Simulation summary

1. Sc4InN5 in C2/m: PBEsol calculated lowest direct bandgap 1.312 eV
2. TaNbN2 in Imm2, (100) facet, thickness t = 4.4 Å: PBE electronic density of states near the Fermi level (within about 0.2 eV) 0.915 states/eV per atom
3. MnFeGaAs in P21: PBEsol separation of the closest pair of atoms 2.318 Å
4. AuGa2 in Fm-3m: PBEsol cell volume per atom 19.0 Å3/atom; vs measured: volume 18.57 Å³/atom (diffraction)
5. BiVC2 in P63mc, sheet, 1 layer: optB86b-vdW (remark: doubtful) EA 5.33 eV
6. PbZnS2 in P63mc, Ag dopant on a Pb site, sublattice concentration 1/8: rev-vdW-DF2 substitution energy E_sub 1.52 eV
7. TiOBr in Pmmn, sheet, 1 layer: PBE+D3(BJ) electronic density of states near the Fermi level (within about 0.2 eV) 0.530 states/eV per atom
8. Al2PAs in R3m: RPBE hole effective mass (harmonic mean over directions) 0.294 m₀
9. ZnSnP2 in Fdd2: PBE0 calculated electronic band gap 2.44 eV; vs measured: ZnSnP2 (I-42d): band gap 1.45 eV (298 K)
10. VNbN2 in P3m1, (11-20) facet, thickness t = 9.3 Å: PET-OMat-S (machine-learned potential) γ_surf 1.20 J m⁻²
11. TaNbRu2 in P4/mmm: r2SCAN elastic constant C13 182.0 GPa, elastic constant C33 350.2 GPa, elastic constant C44 76.71 GPa
12. PtAsF in P3m1, sheet, 5-layer slab: rev-vdW-DF2 mean nearest-neighbour distance 2.387 Å, thickness t measured between outermost atomic centres 22.19 Å, average layer-to-layer distance 4.897 Å
13. Ga2TeSe in P-3m1, sheet, 3 layers: LAK (remark: doubtful) valence band maximum below the vacuum level 5.03 eV
14. Na6O2BrCl in Fm-3m: LDA m_e* 0.31 m₀
15. β-Co: LDA cell volume per atom 10.1 Å3/atom; vs measured: volume 11.13 Å³/atom (diffraction)
16. rock-salt BaS in Fm-3m, neutral S vacancy, 32-atom cell: r2SCAN mean outward displacement of first-shell atoms from the defect site 0.077 Å, largest displacement of a host atom 0.077 Å